Calculated properties

- AgF<sub>6</sub>NaTl<sub>2</sub> (R3), oxygen on the fluorine site (2-fold site), sublattice concentration 1/18: hybrid DFT (HSE06) lattice parameter along the a axis 6.185 angstrom, lattice parameter c 16.00 angstrom, average bond length at the dopant site (2 nearest neighbors) 2.065 angstrom, relative change in volume per atom -1.864 %
- InSc<sub>4</sub>Se<sub>8</sub>Tl<sub>3</sub> (R-3m): evGW@r2SCAN calculated VBM–CBM gap 1.01 eV
- skutterudite Ru<sub>4</sub>Sb<sub>12</sub>Sr: DFT (r2SCAN) DOS within ~0.4 eV of E<sub>F</sub> 0.646 states/eV per atom
- B35 iron germanide: DFT-PBEsol cell volume per atom 13.8 Å³ per atom [experiment: FeGe (P213): volume 12.89 Å³/atom (diffraction)]
- CHfSiZr (P4/mmm): DFT-PBEsol cell volume per atom 15.6 Å³ per atom
- CuAlSeTe (I212121), neutral Te vacancy, 32-atom cell, from the pure elements: hybrid DFT (HSE06) (remark: doubtful: it includes the strain energy of another functional's geometry) ΔE<sub>f</sub> 2.97 eV
- Cu7GaAl4 (P-1), neutral Cu vacancy (next to 5 Al, 6 Cu and 1 Ga), 24-atom cell: r2SCAN+D3(BJ)-ATM DOS within ~0.4 eV of E<sub>F</sub> 0.221 states/eV per atom
- vanadium tetraphosphide (VP<sub>4</sub>) (C2/m), (001)-oriented surface, d<sub>slab</sub> = 4.9 Å: DFT (r2SCAN) calculated VBM–CBM gap 0.00 eV
- NaCN<sub>4</sub>H<sub>3</sub>O (Pmma), sheet, 2 monolayers: DFT (LDA) E<sub>vac</sub> − E<sub>CBM</sub> 2.28 eV
- Mg3Zr4 (P63/m): r2SCAN+rVV10 DOS within ~0.4 eV of E<sub>F</sub> 0.813 states/eV per atom
- Ag<sub>3</sub>Ga<sub>4</sub>PdSr<sub>2</sub> (P-4m2): hybrid DFT (HSE06) calculated VBM–CBM gap 0.00 eV
- CuOSSc (P4/nmm), (101)-oriented surface, d<sub>slab</sub> = 6.6 Å: DFT-PBEsol surface energy per unit area 0.50 J/m2
- Mg<sub>2</sub>O<sub>7</sub>SrTi<sub>2</sub> (Imm2), neutral native oxygen interstitial, periodic cell with 24 atoms: hybrid DFT (HSE06) calculated largest spacing between adjacent energy levels near the Fermi level 3.897 eV, calculated HOMO-LUMO energy gap ΔE<sub>HL</sub> 3.897 eV
- Co<sub>2</sub>FeSb<sub>2</sub>Sc (Pmn2<sub>1</sub>), (010)-oriented surface, d<sub>slab</sub> = 8.2 Å: BEEF-vdW magnetization M 0.52 μ_B/atom
- WRuCuNi (Pmmm): HSEsol K<sub>0</sub> 283 GPa
- Ti2IrRhNi2Al2 (P-4m2), neutral Al vacancy, 32-atom cell: HISS DOS within ~0.4 eV of E<sub>F</sub> 0.492 states/eV per atom